compound	space group	case	expt.	theory	V/N [Å3/atom]
CuS2F	C222_1	-	-	SG4	15
NiCo5Se8	F-43m	-	-	r²SCAN	17
FeCuGa2	P4/mmm	+2.4% uniaxial strain along [001]	-	PBEsol	13
B7AlAs2Sb6	Pm	-	-	r²SCAN	18
W5Mo4	C2/m	-	-	PBEsol	16
wurtzite HgS	P6_3mc	-	HgS (F-43m): volume = 25.05 Å³/atom (diffraction)	PBE0	26
AlScMgTe4	I-4	uniaxial [110] strain of -1%	-	r²SCAN	35
Pt2BiN3	P21	-	-	r²SCAN	15
NiPt2PdGe2	P3m1	-	-	PBEsol	15
ScTiPbN	P63mc	-	-	PBEsol	16
Pt7Co	Fm-3m	(001) biaxial strain, ε = -2%	-	LDA	14
Pb2TiCaO6	P4mm	-	-	PBEsol	14
Fe2Co3	P3m1	-2% uniaxial strain along [0001]	-	CHGNet 0.3.0 (machine-learned potential)	11
Ag6Au	R-3m	P = 5 GPa	-	OFR2	16
InAl4NAs4	Imm2	-	-	SevenNet-0 (machine-learned potential)	22
Sn2WS6	R-3	-	-	rVV10	23
wurtzite-derived Mg2PN3	-	(100) biaxial strain, ε = -2.4%	unstrained Mg2PN3 (Cmc21): volume = 10.87 Å³/atom (diffraction)	HSE06	10
ZnHgCd2S4	P1	-	-	WC	23
ordered Sn0.5Ge0.5P	I-42d	-	-	r2SCAN-L	23
CdZn3Mg4Te8	C2	-	-	PBEsol	31
TiHf4N4	I4/m	-	-	r²SCAN	12
InPd3	Fm-3m	-	-	LDA	15
AuCu7	P-6m2	-	-	r²SCAN	12
TiZrHfN3	Cm	-	-	PET-MAD-S 1.6 (machine-learned potential)	11
Ni6Nb7	R-3m	uniaxial [1-100] strain of +1%	-	PET-OMAD-S (machine-learned potential)	14
CuCaO2	Cmmm	(010) biaxial strain, ε = -3%	-	MACE-MPA-0 (machine-learned potential)	11
Mg2SrAs2O8	R-3	-	-	HSE06	12
Hf3TiSe5Te3	P3m1	-	-	rev-vdW-DF2	26
Sn4Ag3	R-3m	-	-	PET-OMAD-S (machine-learned potential)	22
AgSn2InTe4	P2/m	-	-	PBEsol	28
YbSe	Pm-3m	-	YbSe (Fm-3m): volume = 22.67 Å³/atom (diffraction)	PBEsol	22
Ir6NbTi5	Immm	-	-	PBEsol	15